ScPb2TaO6 in Amm2 | DFT (PBEsol) | lowest q = 0 optical phonon frequency ν_opt (minus sign if imaginary): 44.56 1/cm | mean electronic dielectric constant ε_∞: 6.251 | static refractive index n(0) averaged over directions: 2.500; vs experimental value: ScPb2TaO6 (perovskite): refractive index 2.443 (single crystal, at 700 nm, prism critical angle)
cuprite Cu2O, shear strain of +3% between the [110] and [001] directions | DFT (PBEsol) | strain energy E_s: 0.151 meV per atom | stress in shear: 0.132 GPa
Rb2Cs2ThO4 in C2/m | DFT (PBEsol) (remark: doubtful) | harmonic average of the effective mass of holes over crystal directions: 2.244 m0
BaMnGa2Ge in P4/mmm, under biaxial strain of +2.4% in the (100) plane, other dimensions fixed | DFT (PBEsol) (remark: without LO-TO splitting) | ω_max(Γ): 324 1/cm
Lu2O2Se in P-3m1 | r2SCAN meta-GGA | volume: 16.2 Å3/atom
Zr4Sc2C3 in C2/m | HSE06 hybrid DFT | heat of formation: -0.71 eV per atom
NaO in Immm | DFT (PBEsol) (remark: without LO-TO splitting) | ω_max(Γ): 865 1/cm; vs experimental value: NaO (P-62m): highest zone-centre phonon 793 cm⁻¹ (powder, Raman spectroscopy)
CoCu2 in P-62m | r²SCAN+rVV10 | density of states within about 0.2 eV of the Fermi energy: 1.219 states/eV per atom | spin polarization around the Fermi energy: -73.23 % | highest spin moment of any atom: 1.821 μ_B
Rh3IrAl4 in P4/mmm | HSE06 hybrid DFT (remark: without LO-TO splitting) | ω_max(Γ): 441 1/cm
Lu3CuO6 in P-1, +3% strain applied along the [100] axis | HSE06 hybrid DFT | calculated minimum direct band gap: 2.504 eV | strain energy E_s: 5.880 meV per atom | uniaxial stress (tension positive): 4.994 GPa
TaMnTe4 in P2/m | N12 (remark: doubtful: it includes the strain energy of another functional's geometry) | heat of formation: -0.16 eV per atom
ordered Mg0.5Zn0.5S in P3m1, P = 8 GPa | r2SCAN meta-GGA | volume: 19.1 Å3/atom
CaMg2Te3 in P-3m1 | DFT (PBEsol) | volume: 27.5 Å3/atom
HgCdSTe in R3m | r2SCAN meta-GGA | ρ_calc: 6.462 g/cm^3 | average nearest-neighbour interatomic distance: 2.628 angstrom | lattice parameter a: 4.407 angstrom | length of lattice vector c: 43.32 angstrom | ⟨d⟩ from the Cd site to its 4 NNs: 2.703 angstrom
TiAgIn in F-43m | PET-MAD-S 1.6 (machine-learned potential) | max. Γ phonon freq. (computed cell): 218.8 1/cm
NbPt in P4/nmm | PET-OMAD-S (machine-learned potential) | K_0: 214 GPa
PdNi2Ga in P4/mmm, on the lattice of PdNi2Al | HSE06 hybrid DFT | magnetic moment per atom: 0.32 μ_B/atom
Ta4Ni5Ir3 in C2/m | MACE-MPA-0 (machine-learned potential) | volume: 14.1 Å3/atom
Sn4Ge7Si in P3m1, under biaxial strain of -3% in the (0001) plane, other dimensions fixed | HSE06 hybrid DFT | calculated band gap E_g: 0.00 eV
ordered AlP0.75Sb0.25 in P3m1 | SCAN (remark: doubtful: it includes the strain energy of another functional's geometry) | heat of formation: -0.56 eV per atom
Cu2SnGeO6 in Pmm2 | MS0 (remark: not the ground state) | magnetic moment per atom: 0.20 μ_B/atom
Mg2ScPd2 in C2/m, +1.6% strain applied along the [001] axis | MS-B86bl | calculated band gap E_g: 0.00 eV
ordered W0.5Mo0.5S2 in R3m | r²SCAN+rVV10 | calculated band gap E_g: 0.95 eV; vs experimental value: W0.5Mo0.5S2 (R3m): band gap 2.2 eV (nanostructure, 1 layer, 295 K, scanning tunnelling spectroscopy)
CdTlGaSe2Te2 in C2 | r2SCAN meta-GGA (remark: without LO-TO splitting) | ω_max(Γ): 239 1/cm